Calculated properties

InNbRuSc [P4mm, tetragonal], -0.8% axial strain in the [100] direction / r²SCAN / DOS near EF (about ±0.2 eV): 0.756 states/eV per atom / mean magnitude of the group velocity on the Fermi surface: 2.432 10⁵ m/s / E_strained − E_unstrained: 0.849 meV per atom / uniaxial stress σ (positive in tension): -1.678 GPa
Co3IrNi2 [P2/m] / r2SCAN+rVV10 / DOS near EF (about ±0.2 eV): 0.992 states/eV per atom / spin polarisation of the electronic states near the Fermi level: -56.28 % / highest spin magnetic moment among all atomic sites: 2.004 μB
CMo₂Zn [R-3m, rhombohedral] / vdW-DF / DOS near EF (about ±0.2 eV): 0.795 states/eV per atom / mean magnitude of the group velocity on the Fermi surface: 3.391 10⁵ m/s
Al₂Pd₅U [I4/mmm, tetragonal], under biaxial strain of +1.5% in the (110) plane / GGA-PBEsol / DOS near EF (about ±0.2 eV): 1.148 states/eV per atom / spin polarisation of the electronic states near the Fermi level: 78.84 % / E_strained − E_unstrained: 4.656 meV per atom / half-trace of the in-plane stress tensor (compression negative): 3.241 GPa
B2 CoGa [Pm-3m] / GGA-PBEsol / DOS near EF (about ±0.2 eV): 0.706 states/eV per atom / mean magnitude of the group velocity on the Fermi surface: 2.657 10⁵ m/s
HfMgPtZn [P4₂/mmc, tetragonal], under biaxial strain of +2.4% in the (001) plane / HSEsol+SOC / DOS near EF (about ±0.2 eV): 0.314 states/eV per atom / E_strained − E_unstrained: 13.11 meV per atom / half-trace of the in-plane stress tensor (compression negative): 5.282 GPa
CoReO4 [Cmmm] / MVS / DOS near EF (about ±0.2 eV): 0.360 states/eV per atom
AgCo₃Ru [R3m, rhombohedral] / LDA / DOS near EF (about ±0.2 eV): 1.275 states/eV per atom / spin polarisation of the electronic states near the Fermi level: -34.16 % / highest spin magnetic moment among all atomic sites: 1.660 μB
AsGa₂In₂Sb₃ [P4mm, tetragonal] / mBEEF / DOS near EF (about ±0.2 eV): 0.567 states/eV per atom
CoPd [Pmma, orthorhombic], under biaxial strain of -3% in the (001) plane / PBEsol+SOC / DOS near EF (about ±0.2 eV): 0.994 states/eV per atom / highest spin magnetic moment among all atomic sites: 1.867 μB / maximum absolute local orbital moment: 0.079 μB; vs experimental value: unstrained CoPd (alloy, Fm-3m): ordered moment = 2 μB (for Co, neutron diffuse scattering)
GdScSi [I4/mmm, tetragonal] / rMS-RPBEl / DOS near EF (about ±0.2 eV): 0.519 states/eV per atom / spin polarisation of the electronic states near the Fermi level: 47.77 % / highest spin magnetic moment among all atomic sites: 7.081 μB
CMn₂ [P6₃/mmc, hexagonal], in the Mn₂N lattice / HISS / DOS near EF (about ±0.2 eV): 0.352 states/eV per atom / G_VRH: 197.1 GPa / aggregate Young's modulus Y (VRH): 482.4 GPa / stiffness matrix element C11: 510.5 GPa / stiffness matrix element C12: 161.1 GPa / stiffness matrix element C13: 134.2 GPa
HfFe5 [F-43m], -2% biaxial strain in the (001) plane / r²SCAN / DOS near EF (about ±0.2 eV): 0.371 states/eV per atom / spin polarisation of the electronic states near the Fermi level: -30.78 % / highest spin magnetic moment among all atomic sites: 3.034 μB / orbital moment of the most magnetic element: 0.043 μB / E_strained − E_unstrained: 10.56 meV per atom / half-trace of the in-plane stress tensor (compression negative): -6.543 GPa
AuPdTi [I4mm, tetragonal] / r²SCAN / DOS near EF (about ±0.2 eV): 0.458 states/eV per atom / mean magnitude of the group velocity on the Fermi surface: 4.096 10⁵ m/s
CuGaIrZn [I-4m2, tetragonal] / r²SCAN / DOS near EF (about ±0.2 eV): 0.293 states/eV per atom / mean magnitude of the group velocity on the Fermi surface: 7.607 10⁵ m/s
C₄HfPV₄ [I4/mmm, tetragonal] / r²SCAN / DOS near EF (about ±0.2 eV): 0.675 states/eV per atom
CoNi₂PtSi₄ [Pmm2, orthorhombic] / OFR2 (remark: doubtful: the average over energy may be far from the value at the Fermi level itself, and can even change the other way) / DOS near EF (about ±0.2 eV): 0.214 states/eV per atom
CoCuIrW [F-43m, cubic], under 6 GPa / GGA-PBEsol / DOS near EF (about ±0.2 eV): 0.595 states/eV per atom / mean magnitude of the group velocity on the Fermi surface: 2.678 10⁵ m/s / spin polarisation of the electronic states near the Fermi level: 48.84 % / highest spin magnetic moment among all atomic sites: 0.904 μB
Pd₅Pt₂ [C2/m, monoclinic] / r2SCAN-L / DOS near EF (about ±0.2 eV): 1.984 states/eV per atom
CoGeMn₂ [F-43m, cubic], under 4 GPa / HSE (remark: doubtful: the run may have ended in a false, metastable or unconverged electronic or spin state) / DOS near EF (about ±0.2 eV): 0.142 states/eV per atom / spin polarisation of the electronic states near the Fermi level: 90.05 % / highest spin magnetic moment among all atomic sites: 3.966 μB
NPbScTi [P-3m1, trigonal], in the ScTiSnN lattice / LDA / DOS near EF (about ±0.2 eV): 0.458 states/eV per atom
Ni₂TaW₅ [P-4m2, tetragonal] / r²SCAN / DOS near EF (about ±0.2 eV): 1.127 states/eV per atom
YGaSnSi [P4/mmm] / r²SCAN / DOS near EF (about ±0.2 eV): 0.366 states/eV per atom
AsPZn [P3m1, trigonal], in the ZnSbP lattice / GGA-PBEsol / DOS near EF (about ±0.2 eV): 0.347 states/eV per atom / mean magnitude of the group velocity on the Fermi surface: 7.841 10⁵ m/s
CuSe₂Sr [P4/mmm, tetragonal] / N12-SX / DOS near EF (about ±0.2 eV): 0.201 states/eV per atom / mean magnitude of the group velocity on the Fermi surface: 10.52 10⁵ m/s
Ir₄Pd₅ [I4/mmm, tetragonal] / r²SCAN / DOS near EF (about ±0.2 eV): 1.122 states/eV per atom
AgAuZn₄Zr₂ [Amm2, orthorhombic] / HSE / DOS near EF (about ±0.2 eV): 0.390 states/eV per atom
Cu₃Ti₂ [P4/nmm, tetragonal], under biaxial strain of +1.2% in the (001) plane / HLE17 / DOS near EF (about ±0.2 eV): 0.554 states/eV per atom / spin polarisation of the electronic states near the Fermi level: 4.18 % / highest spin magnetic moment among all atomic sites: 0.826 μB
In₃PdRh₂Y₃ [P-62m, hexagonal] / GGA-PBEsol / DOS near EF (about ±0.2 eV): 0.593 states/eV per atom
Ag₃Cu₄Pt [Pmm2, orthorhombic], (100) in-plane biaxial strain of +1.5%, no out-of-plane cell relaxation / vdW-DF-C09 / DOS near EF (about ±0.2 eV): 0.246 states/eV per atom
Co₃Pd [Pmmn, orthorhombic], in the Co₃Ni lattice / r²SCAN / DOS near EF (about ±0.2 eV): 0.485 states/eV per atom / spin polarisation of the electronic states near the Fermi level: -52.88 % / highest spin magnetic moment among all atomic sites: 1.851 μB
Cu₂GeSb₂Sr [P-3m1, trigonal], under biaxial strain of -1% in the (0001) plane / r2SCAN+SOC / DOS near EF (about ±0.2 eV): 0.098 states/eV per atom / E_strained − E_unstrained: 1.407 meV per atom / half-trace of the in-plane stress tensor (compression negative): -1.015 GPa